* LiScSe2 (P-3m1): HSEsol E_f -1.82 eV/atom
* Mg6ZnMnO8 (P4/mmm): r2SCAN+U crystallographic density Dx 4.25 g/cm³, E_hull (compound itself excluded from the hull) 26 meV/atom
* LBO (LiB3O5) (Pna21): r2SCAN calculated smallest direct gap 7.16 eV; vs expt.: band gap = 7.78 eV (298 K, direct)
* lutetium oxychloride (R-3m): an optimally tuned hybrid with spin-orbit coupling calculated band-gap energy 7.93 eV
* lithium hypophosphite (C2/m): r2SCAN+rVV10 V/N 12.2 Å³ per atom; vs expt.: volume = 12.86 Å³/atom (293 K, diffraction)
* GdSc2B6 (P6/mmm): r2SCAN V/N 10.9 Å³ per atom
* Ba2CuTeO6 (I4/mmm): r2SCAN+rVV10 crystallographic density Dx 6.95 g/cm³, E_hull (compound itself excluded from the hull) -27 meV/atom, atomization energy per atom 4.90 eV/atom
* Cs3PbF5 (P63mc): r2SCAN V/N 28.1 Å³ per atom
* LiCo3S8 (R-3): r2SCAN E_f -0.53 eV/atom
* Cs2Ca3Ge8 (R-3): r2SCAN V/N 35.6 Å³ per atom
* RbBeNbO4 (I-4): HSE06 E_f -2.64 eV/atom
* grossular (Ca3Al2Si3O12): r2SCAN crystallographic density Dx 3.60 g/cm³, E_hull (compound itself excluded from the hull) -28 meV/atom, atomization energy per atom 6.39 eV/atom; vs expt.: density = 3.53 g/cm³ (garnet (grossularite), natural mineral, specific gravity)
* LiCuMnS2 (P2/m): r2SCAN calculated smallest direct gap 2.08 eV
* BaRh3Pb3 (R-3m): r2SCAN E_f -0.14 eV/atom
* LiMn3Te4 (P-3m1): r2SCAN E_f -0.63 eV/atom
* rhombohedral bismuth triiodide (R-3): HSE06 calculated band-gap energy 3.11 eV; vs expt.: optical gap = 1.67 eV (rhombohedral R-3, single crystal)